| Crystal | Symmetry | measured | Functional | Remark | Result |
|---|---|---|---|---|---|
| defect chalcopyrite HgAl2Se4 | I-4 | - | HSE06+D3 | - | formation energy from the elements -0.80 eV/atom |
| L21 Co$_2$TiGe | - | saturation moment per atom 0.485 μB (L2_1 Heusler, 5 K, SQUID magnetometry) | r2SCAN | - | largest atomic magnetic moment 1.20 μB; magnetisation μ$_{0M}$ 0.48 T; magnitude of the spin polarisation of the Fermi-level density of states 100 %; energy change from FM to the most stable non-FM ordering 141 meV per magnetic atom |
| Cs$_2$GeCl$_6$ | Fm$\bar{3}$m | - | HSE06 | - | calculated energy gap 3.41 eV |
| WS$_2$ with 10^20.6 tantalum dopant atoms per cubic centimetre, synthesized at 950 °C with the anion share set to 0.8 | - | - | r2SCAN | an upper limit | log10 of the compensating charge density in e/cm³ 12 |